[DD-RSH-CAM] tetragonal indium aluminum phosphide (In2AlP3) in I-4m2, no. 119: calculated band gap by DD-RSH-CAM = 2.19 eV
[DD-RSH-CAM] wurtzite cadmium(II) sulfide, atoms: as cut: calculated band gap by DD-RSH-CAM = 2.87 eV [measured: band gap = 2.5 eV]
[DD-RSH-CAM] orthorhombic rubidium magnesium oxide (Rb2MgO2) in Ibam, no. 72: calculated band gap by DD-RSH-CAM = 6.09 eV
[DD-RSH-CAM] GeSiSe3 in P21/c: calculated band gap by DD-RSH-CAM = 2.32 eV